Computed values

Q: What does r2SCAN give for LuCo2Si2 (I4/mmm)?
A: The volume is 14 Å³ per atom.

Q: What does DD-r2SCANH with spin-orbit coupling give for Y(OH)F2·H2O (Pnma)?
A: The calculated band gap is 10.4 eV.

Task: estimate the DD-r2SCANH result for Al3B2P3O12(PO4)2 (I-4).
Answer: excess of the least direct gap over the band gap by DD-r2SCANH 0.00 eV

Measurements on NaFePO4 (maricite, Pnma) find a density of 3.66 g/cm³.
Q: What does PBE give for sodium iron phosphate (NaFePO4) (Cmcm)?
A: The density is 3.57 g/cm³ and the cohesive energy is 4.99 eV/atom.

Q: What does r2SCAN give for ullmannite-type BiIrSe?
A: The electronic permittivity by r2SCAN is 21.05.

When CsInTe2 (I4/mcm) is measured, the band gap is 2.16 eV.
Q: What does DD-r2SCANH with spin-orbit coupling give for CsInTe2 (I4/mcm)?
A: The calculated band gap is 2.0 eV.

Q: What does derived from G₀W₀@HSE06 give for BaBiF6 (R-3) (start: HSE06)?
A: The widening of HSE06's gap by G0W0 is 2.15 eV.

Q: What does r2SCAN give for ScCrB3 (Cmcm)?
A: The formation energy is -0.6 eV per atom.

Task: estimate the r2SCAN+U+rVV10 result for trirutile-type LiV2F6.
Answer: density 3.71 g/cm³, energy above competing phases -22 meV/atom and states at Fermi level 0.25 per eV per atom

Q: What does r2SCAN fit to orders, mean field give for CdNiVO4 (Imma) (transition: Curie)?
A: The mean-field Curie temperature by the fit to orders is 107 K.

Q: What does r2SCAN give for Ti4B5O (Cmcm)?
A: The shear modulus is 209 GPa and the Young's modulus is 489 GPa.

Q: What does r2SCAN give for Tl2MgCl4 (Pbam)?
A: The volume is 28 Å³ per atom.

Task: estimate the r2SCAN result for LaMn6VO12 (R-3).
Answer: density 5.67 g/cm³, energy above competing phases 54 meV/atom, cohesive energy 5.49 eV/atom and states at Fermi level 0.13 per eV per atom

In experiments on CsGdS2 (P63/mmc), the volume is 29.35 Å³/atom (293 K, diffraction).
Q: What does PBE give for CsGdS2 (P63/mmc)?
A: The volume is 30 Å³ per atom.

Task: estimate the HSEsol result for Cs3AsS3 (P213).
Answer: calculated least direct gap 3.34 eV, density 3.64 g/cm³ and energy above competing phases -50 meV/atom

Task: estimate the r2SCAN result for barium nickel fluoride (BaNiF4) (R3m).
Answer: formation energy -3.2 eV per atom